Simulation summary

revPBE+D3(BJ) gives Al4Sr (space group I4/mmm) (-1.5% strain applied along the [001] axis) a V/N of 21 Å^3/atom. r²SCAN gives B2 InPd a V/N of 17 Å^3/atom. r²SCAN predicts that Ge5Si3 (space group Pmm2) has a V/N of 22 Å^3/atom. PBE predicts that TaZrSi2 (space group Pmmm) (pressurized to 12 GPa) has a V/N of 16 Å^3/atom. PBE+D2 gives beta-InSe (space group P63/mmc) a V/N of 28 Å^3/atom. MS2 predicts that gamma-silicon nitride (space group Fd-3m) has a V/N of 8 Å^3/atom. Experimentally, Si3N4 (P63/m) has a volume of 10.39 Å³/atom (200 K, diffraction). PBE predicts that NiCoSi4 (space group C2/m) has a V/N of 13 Å^3/atom. r²SCAN gives Al3NiPtMo (space group Amm2) (-1.2% strain applied along the [100] axis) a V/N of 14 Å^3/atom. MACE-MPA-0 (machine-learned potential) gives CuAuBi2S4 (space group Pm) (-1.5% equibiaxial strain in (001)) a V/N of 23 Å^3/atom. Tersoff (force field) predicts that SiGe (space group R-3m) (-1.5% equibiaxial strain in (11-20)) has a V/N of 21 Å^3/atom. PBE+D3(BJ) predicts that NaCl-type tin antimonide (+1.6% equibiaxial strain in (001)) has a V/N of 30 Å^3/atom. In the lab, unstrained SnSb (Fm-3m) shows a volume of 28.79 Å³/atom (diffraction). PBE predicts that TaSi2CGe2 (space group P3m1) (-3% equibiaxial strain in (0001)) has a V/N of 17 Å^3/atom.